Formula  Symmetry  System  Functional  V/N [Å^3/atom]  measured
C54 TiSi2  Fddd  at 16 GPa  PBEsol  13  TiSi2 (Fddd) at ambient pressure: volume 14.14 Å³/atom (diffraction)
N2TaW  P-6m2  under biaxial strain of -2.25% in the (10-10) plane  PET-MAD-S 1.6 (machine-learned potential)  10  -
WP2  Cmc21  +2% uniaxial strain along [010]  PET-MAD-S 1.6 (machine-learned potential)  15  unstrained WP2 (Cmc21): volume 14.64 Å³/atom (diffraction)
O2Ti  Fd-3m  under biaxial strain of -1.5% in the (110) plane  Buckingham (force field)  25  unstrained O2Ti (P42/mnm): volume 10.39 Å³/atom (300 K, diffraction)
GaInN2  P3m1  uniaxially strained by +1% along [0001]  PBEsol  13  -
AlInPSb  R3m  -  PBE  23  -
GaAlP2  P-4m2  -  PBE+D4  20  -
Cd4PbS5  I4/mmm  -  PBEsol  21  -
CaCdF4  Cmmm  -  PBEsol  15  -
CoCrO4  Pnma  -  SevenNet-0 (machine-learned potential)  13  CoCrO4 (Cmcm): volume 11.92 Å³/atom (diffraction)
MnFePt  Fmm2  -3% uniaxial strain along [001]  PBE  13  -
rock-salt CTa  Fm-3m  -  rev-vdW-DF2  11  volume 11.04 Å³/atom (diffraction)